At the LDA level, orthorhombic ordered W0.25Mo0.75S2 in Imm2 (remark: without LO-TO splitting) shows a highest zone-center phonon of 474 cm⁻¹. Measurements on LaB6 (Pm-3m) find a highest zone-centre phonon of 1234 cm⁻¹ (powder, Raman scattering). According to PET-MAD-S 1.6 (machine-learned potential), cubic LaB6 in Pm-3m (remark: without LO-TO splitting) has a highest zone-center phonon of 1032 cm⁻¹. As measured, unstrained CdTe (F-43m) has a highest zone-centre phonon of 141 cm⁻¹ (Raman scattering). According to MACE-MPA-0 (machine-learned potential), cubic CdTe (+1.6% uniaxial strain along [001], other dimensions held) (remark: without LO-TO splitting) has a highest zone-center phonon of 122 cm⁻¹. At the SevenNet-0 (machine-learned potential) level, orthorhombic CsLiTa2O6 in Pmm2 (remark: without LO-TO splitting) shows a highest zone-center phonon of 895 cm⁻¹. According to PET-MAD-S 1.6 (machine-learned potential), trigonal ordered AlAs0.25Sb0.75 in P3m1 (remark: without LO-TO splitting) has a highest zone-center phonon of 352 cm⁻¹. At the MACE-MPA-0 (machine-learned potential) level, trigonal Sn3SrNb2O9 in P-3m1 (remark: without LO-TO splitting) shows a highest zone-center phonon of 846 cm⁻¹. At the LDA level, cubic ordered Sn0.25Si0.75C in P-43m (+0.8% uniaxial strain along [111]) (remark: without LO-TO splitting) shows a highest zone-center phonon of 796 cm⁻¹. At the PBE level, orthorhombic SbInS2Te in Imm2 (remark: without LO-TO splitting) shows a highest zone-center phonon of 289 cm⁻¹. At the rigid-ion Morse (force field) level, monoclinic ordered Zr0.25Ti0.75O2 in P2 (at 10 GPa) (remark: without LO-TO splitting) shows a highest zone-center phonon of 932 cm⁻¹. Measurements on unstrained In0.5Ga0.5P (alloy, F-43m) find a highest zone-centre phonon of 372 cm⁻¹ (infrared transmission). According to LDA, trigonal ordered In0.5Ga0.5P in P3m1 (on the lattice of InGaAs2) (remark: without LO-TO splitting) has a highest zone-center phonon of 308 cm⁻¹. At the PET-MAD-S 1.6+D3(BJ) (machine-learned potential) level, CuAlSSe in Cc (remark: without LO-TO splitting) shows a highest zone-center phonon of 432 cm⁻¹. At the PET-OMat-S (machine-learned potential) level, rhombohedral Al5B2N7 in R3m (remark: without LO-TO splitting) shows a highest zone-center phonon of 1117 cm⁻¹. According to PBEsol, CsCl-type RuSi in Pm-3m (+1.2% shear strain between [001] and [110]) (remark: without LO-TO splitting) has a highest zone-center phonon of 254 cm⁻¹. According to MACE-MPA-0 (machine-learned potential), cubic La2RuAlO6 in Fm-3m (remark: without LO-TO splitting) has a highest zone-center phonon of 712 cm⁻¹. At the r2SCAN level, B2 TiRu in Pm-3m (-2.4% uniaxial strain along [110]) (remark: without LO-TO splitting) shows a highest zone-center phonon of 245 cm⁻¹. According to LAK, cubic Ca2AuN in Fm-3m (remark: without LO-TO splitting) has a highest zone-center phonon of 232 cm⁻¹. In the lab, Si0.5Ge0.5 (diamond-type random alloy, Fd-3m) shows a highest zone-centre phonon of 490 cm⁻¹ (film, 300 K, Raman scattering). According to PET-MAD-S 1.6 (machine-learned potential), zinc-blende Si0.5Ge0.5 (+1.5% biaxial strain in the (001) plane, other dimensions held) (remark: without LO-TO splitting) has a highest zone-center phonon of 399 cm⁻¹. According to PET-MAD-S 1.6 (machine-learned potential), cubic MgIn2S4 in Fd-3m (remark: without LO-TO splitting) has a highest zone-center phonon of 358 cm⁻¹. According to PET-OMAD-S (machine-learned potential), a sheet of WSeTe (remark: without LO-TO splitting) has a highest zone-center phonon of 281 cm⁻¹. At the MACE-MPA-0 (machine-learned potential) level, tetragonal AgAuPb4 in I422 (remark: without LO-TO splitting) shows a highest zone-center phonon of 116 cm⁻¹. At the PBEsol level, cubic BaCl2 (remark: without LO-TO splitting) shows a highest zone-center phonon of 164 cm⁻¹. According to PET-OMAD-S (machine-learned potential), Ga3AlN4 in P3m1 (remark: without LO-TO splitting) has a highest zone-center phonon of 748 cm⁻¹. According to PBEsol, Pb3CdSeTe3 in Pmmm (-3.6% uniaxial strain along [010]) (remark: without LO-TO splitting) has a highest zone-center phonon of 125 cm⁻¹. According to rVV10, orthorhombic Ga2AlBN4 in Pmm2 (remark: without LO-TO splitting) has a highest zone-center phonon of 1000 cm⁻¹. According to MACE-MPA-0+D3(BJ) (machine-learned potential), cubic CoSbS in P213 (-1.6% biaxial strain in the (001) plane) (remark: without LO-TO splitting) has a highest zone-center phonon of 350 cm⁻¹. At the PBEsol level, rock-salt LaTe in Fm-3m (remark: without LO-TO splitting) shows a highest zone-center phonon of 156 cm⁻¹. According to MACE-MPA-0+D3(BJ) (machine-learned potential), trigonal ordered GaTe0.5Se0.5 in P3m1 (remark: without LO-TO splitting) has a highest zone-center phonon of 265 cm⁻¹. At the PBE level, trigonal Ge3SSe2 in P-3m1 (remark: without LO-TO splitting) shows a highest zone-center phonon of 218 cm⁻¹. At the PET-OMat-S+D3(BJ) (machine-learned potential) level, orthorhombic Na5LiS6 in Amm2 (at 1 GPa) (remark: without LO-TO splitting) shows a highest zone-center phonon of 458 cm⁻¹. According to PBEsol, rhombohedral ordered Ga0.5Al0.5N in R3m (+2% biaxial strain in the (11-20) plane) (remark: without LO-TO splitting) has a highest zone-center phonon of 671 cm⁻¹. According to PET-OMat-S (machine-learned potential), trigonal ordered GeSe0.5Te0.5 in P3m1 (remark: without LO-TO splitting) has a highest zone-center phonon of 206 cm⁻¹. Measurements on SrSe (Fm-3m) find a zone-centre TO phonon of 141 cm⁻¹. According to SevenNet-l3i5 (machine-learned potential), rock-salt SrSe in Fm-3m (remark: without LO-TO splitting) has a highest zone-center phonon of 118 cm⁻¹.